| Compound | Symmetry | Case | expt. | Method | Result |
|---|---|---|---|---|---|
| perovskite KO3U | - | - | - | r²SCAN+U | bulk modulus B 146 GPa |
| As2B3CuS2 | P-4m2 | - | - | HSE | calculated lowest direct bandgap 1.27 eV |
| BiF3 | Pnma | - | - | r²SCAN | calculated lowest direct bandgap 5.42 eV |
| NiO6Rb3 | C2/c | - | - | r²SCAN+U | largest local moment 0.78 μ_B; J_s 0.17 T; energy gain of the FM state over the most stable alternative spin configuration 180 meV per magnetic atom |
| CuHfKS3 | Cmcm | - | - | r²SCAN+rVV10 | net spin moment 0.0 μ_B/atom |
| RbSb | P2_12_12_1 | - | volume = 42.17 Å³/atom (diffraction) | r²SCAN | atomic volume 43 Å3/atom |
| aluminum oxybromide | P2_1/c | - | - | r²SCAN+D4 | enthalpy of formation -2.4 eV/atom |
| InKSe2 | I-42d | - | - | GGA-PBE | net spin moment 0.0 μ_B/atom |
| KNaO | P4/nmm | - | - | r²SCAN+rVV10 | net spin moment 0.0 μ_B/atom |
| As4ScZr3 | P4/mmm | - | - | r²SCAN | shear modulus 66 GPa; E 167 GPa |
| Mn2RhGa | Pmmn | - | - | r²SCAN | atomic volume 14 Å3/atom |
| Ge2Ir2La | C2/m | spin polarisation off | - | r²SCAN | atomic volume 21 Å3/atom |